DFT results

| formula | symmetry | system | lab value | functional | remark | result |
|---|---|---|---|---|---|---|
| tetragonal Ge3NiSr | I4mm, No. 107 | - | - | DFT (r2SCAN) | - | formation energy -0.46 eV per atom |
| InGe2SbTe5 | P3m1 | - | InGe2SbTe5 (trigonal, P-3m1): density = 6.4356 g/cm³ (X-ray density from lattice parameters) | r2SCAN+rVV10 | - | ρ_calc 6.39 g/cc; energy relative to competing phases 37 meV/atom; cohesive energy per atom 3.05 eV per atom |
| hexagonal Al5Ba | P6/mmm, No. 191 | (21-32) surface | - | DFT (PBEsol) | - | electron work function 3.57 eV |
| rhombohedral GeIn2O6Zn | R3, No. 146 | - | - | DFT (r2SCAN) | - | compression modulus 146 GPa |
| orthorhombic GaLa3OS5 | Pnma, No. 62 | - | - | HSEsol | - | formation energy -2.32 eV per atom |
| Th2C2Te | C2/m | - | - | hybrid DFT (HSE06) | - | formation energy -0.88 eV per atom |
| triclinic AgAl4Cu3Te8 | P1, No. 1 | - | - | r2SCAN+rVV10 | - | compression modulus 57 GPa |
| orthorhombic Bi3In3La2 | Pmmm, No. 47 | (112) surface | - | DFT (r2SCAN) | on (112), O next to La, H to Bi and La | E_a(H2O* dissociation, r2SCAN) 0.94 eV; energy barrier for dissociating gaseous H2O on the surface (r²SCAN) 0.15 eV; DFT-r2SCAN transition-state energy for bond cleavage in H2O 0.153 eV |
| triclinic Cu3MgO14V4 | P1, No. 1 | - | - | r2SCAN+U | - | formation energy -2.01 eV per atom |
| tetragonal Al2BiS4 | P4/nnc, No. 126 | - | - | DFT (r2SCAN) | - | formation energy -1.03 eV per atom |
| rhombohedral C2K2O6Sr | R-3m, No. 166 | - | - | r2SCAN+rVV10 | - | formation energy -2.19 eV per atom |
| ScSiSe3 | P-31m | (0001) surface | - | DFT (r2SCAN) | - | surface energy σ 0.03 J m⁻² |
| triclinic Ga15O32Sn8Ta | P1, No. 1 | (10-1) surface | - | DFT (r2SCAN) | - | surface energy σ 0.70 J m⁻² |
| rhombohedral RbSe2Tb | R-3m, No. 166 | - | - | r2SCAN+rVV10 | 4f moments left out | net spin moment 0.00 Bohr magnetons per atom |
| trigonal C2In2TaTi3 | P3m1, No. 156 | (0001) surface | - | r2SCAN+rVV10 | - | surface energy σ 2.08 J m⁻² |
| chalcopyrite AlCuTe2 | - | - | band gap = 2.06 eV, band gap = 2.06 eV (approximate), density = 5.5 g/cm³ (chalcopyrite) | hybrid DFT (HSE06) | - | calculated minimum direct energy gap 2.22 eV; calculated fundamental gap including spin–orbit effects 2.02 eV; ρ_calc 5.19 g/cc; energy relative to competing phases -71 meV/atom |
| hexagonal CoGaU | P-62m, No. 189 | (11-21) surface | - | DFT (r2SCAN) | - | r2SCAN-calculated hydrogen adsorption energy ΔE_H -0.69 eV; r2SCAN-calculated oxygen adsorption energy ΔE_O -2.22 eV; r²SCAN adsorption energy difference ΔE_H* − ΔE_O* 1.53 eV |
| K2NiF4-type Ba2O4Zr | - | (100) surface | - | the study of adsorption in HSE06+D4 (starting from r2SCAN's structures) | - | HSE06-D4 E_ad of F 0.28 eV |
| orthorhombic Ga2O5Sr2 | Ima2, No. 46 | - | - | r2SCAN+rVV10 | - | mean atomic volume 13.1 Å3/atom |
| BiSb3Te3S3 | Cm | - | - | r2SCAN+rVV10 | - | ρ_calc 5.88 g/cc; energy relative to competing phases 31 meV/atom; cohesive energy per atom 3.00 eV per atom |
| orthorhombic BiPd6Sb | Pmma, No. 51 | (100) surface | - | DFT (r2SCAN) | - | surface energy σ 0.99 J m⁻² |
| PbMgCdO4 | Imma | - | - | hybrid DFT (HSE06) | - | calculated minimum direct energy gap 2.07 eV |
| antiperovskite Co3NZn | - | (211) surface | - | DFT (r2SCAN) | - | surface energy σ 2.03 J m⁻² |
| tetragonal Ge2Ni2Sr | I4/mmm, No. 139 | - | - | DFT (r2SCAN) | - | mean atomic volume 17.8 Å3/atom |